Simulation summary

With isotropic Eliashberg theory in PBEsol, we obtain for ordered Hf$_{0.25}$Ti$_{0.75}$N [Pm-3m] a superconducting temperature by isotropic Eliashberg theory of 10.6 K.

With a model fitted to full electron-phonon transport (PBEsol, on bands fitted to HSE06's, with spin-orbit coupling), we obtain for Al$_2$SnTe [I-42d] (carriers: holes) a best power factor with holes, as a mean over directions, by a model fitted to full matrix elements of 19 μW/(cm K²).

Calculations on MgAl2SiP4 [Cm] with r²SCAN yield an electronic permittivity of 7.56, a lowest optical vibration at Γ of 95 cm⁻¹, a highest vibration at Γ, with the longitudinal shift of 517 cm⁻¹ and a mean frequency of the polar vibrations of 411 cm⁻¹.

With r²SCAN, we obtain for CuMnTe$_2$ [I-42d] a formation energy of -0.30 eV per atom.

With r²SCAN, we obtain for a (2-1-13)-oriented Pb$_2$FeRuO$_6$ surface [R3] (remark: may be polar) a surface energy of 0.94 J/m².

With r²SCAN, we obtain for a (14-50)-oriented ordered CsRb$_{1.5}$Na$_{0.5}$TaO$_4$ surface [R3] (remark: perhaps lowered by a distortion) a surface energy of 0.27 J/m².

Calculations on ZnTlAlSiAs$_4$ [I-4] with r2SCAN+rVV10 yield a theoretical band gap of 1.07 eV.

Calculations on CrWO$_4$ [C2/m] (temperature: 300) with Boltzmann equation in r2SCAN (remark: without scattering by spins) yield a mean lattice thermal conductivity at 300 K by the Boltzmann equation in r2SCAN of 34.87 W/(m K), a lattice thermal conductivity in r2SCAN at 300 K in the worst direction of 24.74 W/(m K) and a ratio of the lattice thermal conductivity in r2SCAN at 300 K in the best direction to that in the worst of 2.

With r2SCANh, of the electrons alone, at long wavelengths, we obtain for ordered Ba$_{0.125}$Sr$_{0.875}$TiO$_3$ [Pm-3m] a birefringence of 0.000 and a refractive index of 2.298.

With r2SCAN+U, we obtain for VO(AsO$_4$) [C2] a magnetic moment of 0.00 μB per atom.

Calculations on rock-salt ZnO [Fm-3m] with r2SCAN, quasi-harmonic to first order yield a mean linear thermal expansion at 300 K by r2SCAN of 13.9 10⁻⁶/K, a mean linear thermal expansion from 300 to 1000 K by r2SCAN of 15.3 10⁻⁶/K, a mean Grüneisen parameter at 300 K by r2SCAN of 2.15 and a thermal pressure coefficient at 300 K by r2SCAN of 7.81 MPa/K. In experiments on ZnO (Fm-3m), the linear thermal expansion coefficient is 15.9 10⁻⁶/K (nanostructure, 298 K, X-ray powder diffraction). In experiments on ZnO (P63mc), the Grüneisen parameter is 0.81.

Calculations on NbMo$_3$N [P4/nmm] with r²SCAN yield a shear modulus of 154 GPa and a Young's modulus of 393 GPa.